Simulation summary

Compound & Space group & Case & experiment & Method & Remark & Result \\
\hline
La2MnAlO6 & P4/mmm & - & - & CHGNet 0.3.0 (machine-learned potential) & without LO-TO splitting & highest-frequency Γ mode without LO–TO splitting 636 cm⁻¹ \\
Li5AgCl6 & C2/m & +2% biaxial strain in the (010) plane & - & LDA & - & lattice parameter a 19.00 Å; cell parameter along the b axis 3.508 Å; c lattice constant 6.329 Å; ρ_calc 2.963 g/cm3; mean nearest-neighbour (NN) spacing 2.513 Å; smallest first-neighbour distance of chlorine 2.470 Å \\
SiO2 & P41212 & pressure: 6 GPa & SiO2 (amorphous, fused silica) at ambient pressure: band gap = 9.0 eV (298 K) & PBEsol & - & theoretical E_gap 5.8 eV \\
TiMoN & C2 & - & - & SevenNet-l3i5 (machine-learned potential) & - & polycrystalline shear modulus in the Voigt-Reuss-Hill approximation 85.62 GPa; VRH Young's modulus 227.4 GPa; frequency of the highest optical mode at Γ in the computed cell 588.0 cm⁻¹; total-energy difference E − E(ordered I-4m2) 4.382 meV atom⁻¹; Poisson's ratio (Voigt–Reuss–Hill average) 0.328; polycrystalline longitudinal sound velocity 6.819 km s⁻¹ \\
FeNiB2 & Pmn21 & - & - & PBE & doubtful & electronic density of states near the Fermi level (within about 0.2 eV) 0.381 states/eV per atom \\
ordered Al0.5Ga0.5N & R-3m & - & - & MACE-MPA-0 (machine-learned potential) & - & polycrystalline shear modulus in the Voigt-Reuss-Hill approximation 129.5 GPa; VRH Young's modulus 325.3 GPa; c11 456.1 GPa; c12 130.5 GPa; c13 82.79 GPa; c33 491.2 GPa \\
Sc2Si2O7 & P21/m & - & - & r2SCAN & - & mean distance between the scandium site and the 7 closest atoms 2.212 Å \\
marcasite-type RuP2 & Pnnm & pressure: 4 GPa & - & r2SCAN & - & theoretical minimum direct band gap 1.155 eV \\
WSeS & P-6m2 & +2.4% biaxial strain in the (0001) plane & WSeS (P3m1): optical gap = 1.84 eV (film, 1 layer, photoluminescence band centre) & PBE & - & theoretical E_gap 0.5 eV \\
Nb & Im-3m & - & - & PBE & - & electronic density of states near the Fermi level (within about 0.2 eV) 1.435 states/eV per atom; mean Fermi speed 5.859 10⁵ m/s \\
CuBiSbCl & P3m1 & - & - & PBE+D3(BJ) & - & mean atomic volume 29 Å^3/atom \\
Bi & Im-3m & - & - & r2SCAN+D3(BJ) & doubtful & mean Fermi speed 14.19 10⁵ m/s; total-energy difference E − E_C2/m 130.8 meV atom⁻¹ \\
α-LiBi & - & - & - & optB88-vdW & doubtful & electronic density of states near the Fermi level (within about 0.2 eV) 0.347 states/eV per atom \\
NbCrN2 & P4/mmm & ε_[100] = -3%, uniaxial & - & PBEsol & - & electronic density of states near the Fermi level (within about 0.2 eV) 0.443 states/eV per atom; mean Fermi speed 6.023 10⁵ m/s; spin polarisation in the vicinity of the Fermi level 1.53 %; largest local magnetic moment (spin contribution) 2.310 μ_B; uniaxial stress (tension positive) -12.71 GPa \\
GaAl2N3 & P-3m1 & - & GaAl2N3 (alloy, P63mc): band gap = 4.87 eV (film, optical transmittance and reflectance) & LDA & - & theoretical E_gap 2.4 eV \\
ScAl3O6 & R-3 & - & - & r2SCAN & without LO-TO splitting & highest-frequency Γ mode without LO–TO splitting 732 cm⁻¹ \\